Calculated properties

formula, symmetry, lab value, method, volume per atom [Å^3/atom]
CuBiO₂, "P2₁/m, monoclinic", -, HSE06, 17
Mn₁₅SrS₁₆, "R3̄m, rhombohedral", -, HSE06, 18
MgLa₂Si₂, "P4/mbm, tetragonal", -, r2SCAN, 25
MoK₂Si₃O₉, "P1̄, triclinic", -, r2SCAN+U, 14
HfMg₂, "P3̄m1, trigonal", -, r2SCAN, 22
Au₁₅Ag₃Ba₃Cs₂, "R3m, rhombohedral", -, r2SCAN+rVV10, 25
Hf₂Te, "I4/mmm, tetragonal", -, r2SCAN, 22
TiSiS, P4/nmm, -, r2SCAN+rVV10, 15
CuTaW3Se2S6, P63mc, -, r2SCAN+rVV10, 19
Al₂Ir₄SrSi₂, "P4/mmm, tetragonal", -, r2SCAN, 16
Th₃B₄O₁₂, "I4̄3d, cubic", -, r2SCAN, 12
Ag5Pb3Zn8In(AsO4)12, C2, -, r2SCAN, 13
Mn₁₅KS₁₅Cl, "R3m, rhombohedral", -, HSE06, 18
SiS₂, "C2/c, monoclinic", SiS2 (I-42d): volume 21.34 Å³/atom (diffraction), r2SCAN+rVV10, 23
LuNaO₂, "R3̄m, rhombohedral", -, r2SCAN, 13
CsDyMgSe3, Cmcm, -, r2SCAN+rVV10, 31